Calculated properties

V₂O₃(SeO₃)₂ [P2₁/c] was studied in DFT (r2SCAN), where its volume equals 13.4 Å³/atom. When V2O3(SeO3)2 (P21/c) is measured, the volume is 13.23 Å³/atom (293 K, diffraction).
Within DFT (r2SCAN), Ce2UNpN6 [P21/c] is found to have a volume of 14.7 Å³/atom.
Within DFT (r2SCAN), Y₃Cu₂Ga₇ [R-3m] is found to have a volume of 17.7 Å³/atom.
Within DFT (r2SCAN), RaRh₂O₆ [P-31m] is found to have a volume of 15.2 Å³/atom.
Within r2SCAN+rVV10, Na3Sr3AlSb4 [P63mc] is found to have a volume of 32.3 Å³/atom.
AgIn₅S₈ [P-42m] was studied in r2SCAN+rVV10, where its volume equals 25.1 Å³/atom.
Within DFT (r2SCAN), TaV6Al [Amm2] is found to have a volume of 14.2 Å³/atom.
Within r2SCAN+rVV10, ordered PdTe₀.₅Se₁.₅ [C2/m] is found to have a volume of 21.0 Å³/atom.